DFT results

| Crystal | Space group | System | Functional | Remark | Result | measured |
|---|---|---|---|---|---|---|
| YSc3 | P63/mmc, no. 194 | - | DFT (PBEsol) | - | V/N 25.5 Å^3/atom | - |
| InGa3As2Sb2 | Amm2, no. 38 | pressure: 4 GPa | B3LYP+SOC | doubtful: the run may have ended in a false, metastable or unconverged electronic or spin state | computed lowest direct bandgap 0.532 eV | - |
| Sn2PtS3Se3 | Cm, no. 8 | - | DFT-LDA | doubtful: it relaxed to a cell whose proportions differ from the given one's by over 8% | V/N 21.3 Å^3/atom | - |
| HfTiNbGa | Cmm2 | - | DFT (PBEsol) | - | density of states within about 0.4 eV of the Fermi energy 1.020 states/eV per atom | - |
| Ag2HgGeS2Te2 | C2, no. 5 | -4.5% strain applied along the [010] axis | DFT (PBEsol) | - | E_strained − E_unstrained 3.804 meV/atom; applied uniaxial stress (σ > 0 for tension) -0.954 GPa | - |
| CrCoPt2 | P4/mmm, no. 123 | - | HISS | doubtful: the cell isn't fully relaxed | frequency of the lowest Γ-point optical mode (negative values denote imaginary frequencies) 121.9 1/cm | - |
| RbK2ReO4 | I-4, no. 82 | - | r2SCAN+rVV10 | doubtful | effective mass of electrons 3.14 m_e | - |
| CaAuF5 | P-1, no. 2 | - | DFT (PBEsol) | doubtful: two programs disagree under PBEsol | Poisson's ratio (Hill) 0.237 | - |
| ZrGa2Si | P4/mmm | - | PET-MAD-S 1.6 (machine-learned potential) | - | frequency of the lowest Γ-point optical mode (negative values denote imaginary frequencies) -168.9 1/cm | - |
| NbCo2Sn | Fm-3m, no. 225 | - | HISS | - | V/N 14.6 Å^3/atom | volume 14.56 Å³/atom (diffraction) |
| hcp Rh | P63/mmc | - | r2SCAN meta-GGA | - | Debye temperature derived from elastic moduli 412.9 K | Rh (Fm-3m): Debye temperature 528.6 K (polycrystal, calorimetric, adiabatic calorimetry at 1.4-4.2 K) |
| MgCdZn2TeSe3 | Cm, no. 8 | [010]–[001] shear strain: +1.5% | r2SCAN meta-GGA | - | mean nearest-neighbour distance 2.530 Å; shortest bond length from Zn to its first coordination sphere 2.463 Å; longest Zn bond length in the first coordination shell 2.640 Å | - |
| gallium monosulfide | R3m, no. 160 | - | rev-vdW-DF2 | - | V/N 21.7 Å^3/atom | GaS (P63/mmc): volume 21.57 Å³/atom (diffraction) |
| Bi3SbS3Te3 | Pm | -2.4% uniaxial strain along [010] | rVV10 | without LO-TO splitting | highest-frequency Γ mode without LO–TO splitting 223 1/cm | - |
| CsNaCd2Sb2 | P-3m1, no. 164 | - | SevenNet-l3i5 (machine-learned potential) | - | K_0 18 GPa | - |
| CrB-type scandium monosilicide | Cmcm, no. 63 | - | TM | - | V/N 17.7 Å^3/atom | - |